Calculated properties

* L12 AgPt3 [Pm-3m]: PET-OMat-S (machine-learned potential) average volume per atom 16.0 Å3/atom; vs experiment: volume 14.83 Å³/atom (diffraction)
* hexagonal Au3Co2Ti3 [P-62m], under +1.12% shear between [11-20] and [0001]: r2SCAN-L calculated energy gap 0.00 eV
* Co3GeTe4 [I-42m], no spin: PBEsol average volume per atom 23.4 Å3/atom
* monoclinic C4H6 [C2/m]: r2SCAN+D3(BJ) (remark: doubtful) length of lattice vector b 6.214 Å, unit-cell edge length c 3.960 Å; vs experiment: a = 7.159, b = 6.455, c = 4.078 Å (5 K, high-resolution neutron powder diffraction, on the paper's own axes)